[r²SCAN+D3(BJ)] wurtzite InN, neutral interstitial In, In-rich limit, 36-atom supercell (remark: doubtful: it includes the strain energy of another functional's geometry): energy of formation = 6.0 eV
[PET-OMat-S (machine-learned potential)] orthorhombic InGa4As3Sb2 [Imm2]: K0 = 49 GPa
[PBEsol] orthorhombic Ga3Al2AsSb4 [Imm2]: G_VRH = 31.47 GPa, VRH-averaged elastic modulus E = 79.33 GPa, Hill-averaged Poisson ratio = 0.261, HV (empirical estimate) = 4.751 GPa
[PBEsol] YNbO4 [P2/c], (010) surface, 10.8 Å film: valence band maximum below the vacuum level = 7.1 eV
[r²SCAN] L10 FeNi [P4/mmm], (110) surface, 5.2 Å film: magnetic moment = 1.9 Bohr magnetons per atom
[PBEsol] phenacite-type Ge3N4, neutral Ge vacancy, 28-site supercell: mean outward displacement of first-shell atoms from the defect site = 0.008 Å, maximum atomic displacement in the host lattice = 0.260 Å
[HSE06+D3(BJ)-ATM] rhombohedral In2AsSb [R3m]: calculated band gap = 0.0 eV; vs observed: InAs0.50Sb0.50 (alloy, zinc blende, F-43m): band gap 0.11 eV (film, 5 K, magneto-infrared transmission)
[PBEsol] defect chalcopyrite CdGa2Te4, neutral Cd vacancy, 35-site supercell: mean outward displacement of first-shell atoms from the defect site = -0.384 Å, maximum atomic displacement in the host lattice = 0.417 Å
[PBE] orthorhombic PtPdAlZn [Fmmm] (remark: doubtful: it includes the strain energy of another functional's geometry): heat of formation = -0.7 eV/atom
[PBE+D3(BJ)] W2MoReS8 [Pm], sheet, 2 layers: average nearest-neighbor distance = 2.402 Å, geometric thickness (center to center of the outermost atoms) = 9.216 Å, average layer-to-layer distance = 6.039 Å
[LAK] trigonal Zr2CN [P-3m1], Cl at the C position (site 2 of 2), substitution level 1/9: electronic density of states near the Fermi level (within about 0.4 eV) = 0.267 states/eV per atom
[SevenNet-0 (machine-learned potential)] HfTiO4 [P21212], Nb substituting for Ti, 1 in 4: ΔE_sub = 1.6 eV
[PW91] tetragonal TaNbP2O10 [P4mm]: energy relative to the composition-weighted average of NbPO5 and TaPO5 in their P4/nmm forms = 0.732 meV/atom
[PBEsol] cubic MnS [Fm-3m], (001) face, 9.9-Å-thick slab (remark: not the ground state): work function = 4.1 eV
[LDA] trigonal Sn3GeS4Se4 [P3m1], two-dimensional crystal, 1-layer-thick film (remark: doubtful: it includes the strain energy of another functional's geometry): heat of formation = -0.3 eV/atom
[PET-MAD-S 1.6 (machine-learned potential)] VSiC2 [P3m1]: C44 = 80.97 GPa